Computed values

Ga3SiCN3 (Pm) by r²SCAN → mean atomic volume 11.0 Å³/atom
hexagonal CaNaAt$_{3}$ (P6$_{3}$/mmc), external pressure of 2 GPa by r²SCAN → mean atomic volume 42.6 Å³/atom
hexagonal tungsten sulfide WS (P-6m2) by LDA → mean atomic volume 13.8 Å³/atom
RuRh2Pd (P4/mmm) by PBEsol → mean atomic volume 13.7 Å³/atom
antiperovskite Ca3SnO (Pm-3m), -0.75% biaxial strain in the (111) plane by r²SCAN → mean atomic volume 22.1 Å³/atom [observed: unstrained Ca3SnO (Pm-3m): volume = 22.59 Å³/atom (diffraction)]
orthorhombic Rh-Pt compound Rh$_{5}$Pt (Cmmm) by r2SCAN+rVV10 → mean atomic volume 13.8 Å³/atom
tetragonal Rh-Ag-In compound Rh$_{2}$AgIn (P4/mmm) by r²SCAN → mean atomic volume 16.0 Å³/atom
tetragonal Ge$_{3}$Si$_{5}$ (I-42m) by vdW-DF3-opt2 → mean atomic volume 21.2 Å³/atom
trigonal Cr$_{2}$TiSiC$_{4}$ (P3m1) by PBEsol → mean atomic volume 10.7 Å³/atom
tetragonal vanadium aluminum fluoride VAl$_{2}$F$_{4}$ (I4/mmm) by PBEsol (remark: doubtful) → mean atomic volume 17.2 Å³/atom
orthorhombic lanthanum iridium boride LaIr$_{2}$B$_{2}$ (Fddd) by HSE06 → mean atomic volume 15.2 Å³/atom
rhombohedral In$_{2}$ZnGeO$_{6}$ (R-3) by PBEsol → mean atomic volume 11.1 Å³/atom
Sr2ZnO3 (Immm) by MS-PBEl → mean atomic volume 15.5 Å³/atom
tetragonal Ca-Pd-Au compound CaPd$_{2}$Au$_{4}$ (I4/mmm) by r2SCAN+SOC → mean atomic volume 18.4 Å³/atom
orthorhombic Ti-Mo-Ru compound TiMo$_{2}$Ru (Immm) by PET-MAD-S 1.6 (machine-learned potential) → mean atomic volume 15.2 Å³/atom
rhombohedral GeTe by MACE-MPA-0 (machine-learned potential) → mean atomic volume 28.6 Å³/atom [observed: GeTe (Fm-3m): volume = 27.27 Å³/atom (diffraction)]
rhombohedral magnesium zinc indium oxide MgZnIn$_{4}$O$_{8}$ (R3m) by PBEsol → mean atomic volume 12.6 Å³/atom
tetragonal Hf-Mo-In compound Hf$_{2}$MoIn (P4/mmm) by HSE06 → mean atomic volume 20.1 Å³/atom
rhombohedral Al$_{5}$PBi$_{2}$Sb$_{2}$ (R3m), (0001) in-plane biaxial strain of +0.8% by HISS → mean atomic volume 28.4 Å³/atom
tetragonal MgTeO$_{4}$ (I-4) by HSE06 → mean atomic volume 22.8 Å³/atom
monoclinic mercury zinc sulfide HgZn$_{3}$S$_{4}$ (Cm) by WC → mean atomic volume 20.5 Å³/atom
monoclinic scandium indium aluminum nitride ScInAl$_{2}$N$_{4}$ (P2/m), (001) in-plane biaxial strain of -1% by MACE-MPA-0 (machine-learned potential) → mean atomic volume 10.2 Å³/atom
monoclinic calcium magnesium selenide CaMg$_{5}$Se$_{6}$ (C2/m) by PET-MAD-S 1.6 (machine-learned potential) → mean atomic volume 21.5 Å³/atom
rhombohedral copper tin bromide Cu$_{2}$SnBr$_{6}$ (R-3) by HSE06+D3 → mean atomic volume 28.6 Å³/atom